hexagonal Ta2SiC (space group P63/mmc, #194) by r2SCAN meta-GGA => density of states within about 0.2 eV of the Fermi level 0.310 states/eV per atom
triclinic C3S8 (space group P-1, #2), pressurized to 6 GPa by r²SCAN+D3(BJ) => lattice constant a 3.873 Å, lattice constant b 8.786 Å, lattice constant c 11.05 Å, density 2.680 g/cm³, mean distance to the nearest neighbour 1.734 Å, shortest distance from C to its first shell of neighbours 1.360 Å [expt.: C3S8 (P-1): a = 4.42, b = 9.136, c = 11.762 Å (X-ray diffraction, on the paper's own axes)]
tetragonal Ta2Ru4CoNi (space group P4/mmm, #123) by r²SCAN+rVV10 => calculated band gap 0.00 eV
orthorhombic GaSF (space group Amm2, #38) by RPA@r²SCAN => formation energy -1.46 eV per atom
tetragonal Pb3CdSe4 (space group P4/mmm, #123), (100)-plane biaxial strain: -2% by B1WC (remark: doubtful: the k-points may have missed a band edge, or a crossing of bands) => calculated band gap 0.50 eV
orthorhombic Ta2MoO8 (space group Cmm2, #35) by WC (remark: doubtful) => mean electron effective mass 3.04 electron masses
Ga (space group Fm-3m) by r²SCAN-L => calculated band gap 0.00 eV [expt.: Ga (phase not stated): band gap = 0 eV (a metal, no gap)]
L12 Pt3Sn, uniaxial [111] strain of -2% by r2SCAN meta-GGA => volume 16.2 Å³ per atom [expt.: unstrained Pt3Sn (Pm-3m): volume = 16.00 Å³/atom (diffraction)]
rhombohedral TaV2MoO6 (space group R3, #146), (0001)-plane biaxial strain: -1.6% by PBEsol+U (remark: doubtful: the cells may differ in a second way, such as a distortion that only some of them made, so their differences needn't come from the stated change) => net magnetic moment 0.50 μB per atom
Ag7Ni2 (space group I4/mmm), started as Immm by r2SCAN meta-GGA => formation energy 0.08 eV per atom
trigonal FeCoRuGe (space group P3m1, #156), P3m1-ordered, unlike-pair fraction 67% by DFT (PBEsol) => formation energy -0.14 eV per atom
monoclinic vanadium ditelluride, (010)-plane biaxial strain: -1% by BEEF-vdW => density of states within about 0.2 eV of the Fermi level 0.597 states/eV per atom, energy relative to the unstrained cell 1.227 meV/atom, mean in-plane stress, positive in tension -0.740 GPa
Cs3Na2Cl3IBr (space group I-4m2), on the lattice of Cs3Ag2Cl3IBr by HSE06 hybrid DFT => calculated smallest direct gap 4.584 eV
tetragonal FeCo5Li2 (space group I4/mmm, #139) by DFT (PBEsol) => formation energy 0.22 eV per atom
IrTl2SbO8 (space group Cmmm) by DFT-LDA (remark: doubtful: it includes the strain energy of another functional's geometry) => formation energy -1.09 eV per atom
tetragonal Zr5Te4 (space group I4/m, #87), (001)-plane biaxial strain: -1.6% by r2SCAN meta-GGA => volume 24.9 Å³ per atom [expt.: unstrained Zr5Te4 (I4/m): volume = 24.74 Å³/atom (293 K, diffraction)]
tetragonal Ir2PtPd (space group P4/mmm, #123) by r2SCAN meta-GGA => density of states within about 0.2 eV of the Fermi level 1.174 states/eV per atom, mean Fermi velocity 3.959 10⁵ m/s
Ag2VPO6 (space group C2/m), +1% biaxial strain in the (100) plane by HSE06 hybrid DFT => lattice constant a 12.53 Å, lattice constant b 6.319 Å, lattice constant c 6.457 Å, density 5.115 g/cm³, mean distance to the nearest neighbour 1.708 Å, shortest distance from V to its first shell of neighbours 1.607 Å [expt.: Ag2VPO6 (C2/m): a = 12.431, b = 6.298, c = 6.3 Å (single crystal, single-crystal X-ray diffraction, on the paper's own axes)]
InAl5As3Bi3 (space group P3m1) by HSE06 hybrid DFT => calculated band gap 0.21 eV
orthorhombic CoPt3Ni4 (space group Imm2, #44), (100)-plane biaxial strain: +1% by r2SCAN meta-GGA => density of states within about 0.2 eV of the Fermi level 0.897 states/eV per atom, spin polarisation near the Fermi level -71.98 %, largest spin moment on one atom 2.201 μB, energy relative to the unstrained cell 2.249 meV/atom, mean in-plane stress, positive in tension 2.746 GPa
Zr2Ti2Mo3N7 (space group R3m) by PET-OMat-S (machine-learned potential) (remark: without LO-TO splitting) => highest zone-center phonon frequency 567 cm⁻¹
cubic strontium stannate by BLYP+D3(BJ) (remark: doubtful) => hole mass (harmonic mean over directions) 1.074 m_e
trigonal In3Ga5Se5S3 (space group P3m1, #156), pressurized to 1 GPa by HSE06+D3 => calculated smallest direct gap 1.677 eV
Cd5Hg2S7 (space group R3m) by HSE06 hybrid DFT => calculated smallest direct gap 1.382 eV
IrCo3Ni (space group Imm2), +2% biaxial strain in the (010) plane by rVV10 => net magnetic moment 0.00 μB per atom
AlB2-type TiB2 (space group P6/mmm), +1.2% uniaxial strain along [11-20] by BLYP => density of states within about 0.2 eV of the Fermi level 0.151 states/eV per atom, mean Fermi velocity 4.188 10⁵ m/s, energy relative to the unstrained cell 2.194 meV/atom, uniaxial stress, positive in tension 6.746 GPa
cubic TiMnCoSn (space group F-43m, #216) by PET-OMat-S (machine-learned potential) (remark: without LO-TO splitting) => highest zone-center phonon frequency 253 cm⁻¹
monoclinic NiPd5In4 (space group C2/m, #12) by r²SCAN+rVV10 => volume 18.3 Å³ per atom
rhombohedral SrCa2Ga4O9 (space group R32, #155) by G0W0+BSE => refractive index at 589 nm with excitons 2.001
Si2C3 (space group Imm2), at 3 GPa by GFN1-xTB (tight binding) => volume 10.2 Å³ per atom
beta-TiPt by WC => density of states within about 0.2 eV of the Fermi level 1.376 states/eV per atom, mean Fermi velocity 4.023 10⁵ m/s
rhombohedral TiBi2FeO6 (space group R-3, #148) by vdW-DF-C09 => formation energy -1.89 eV per atom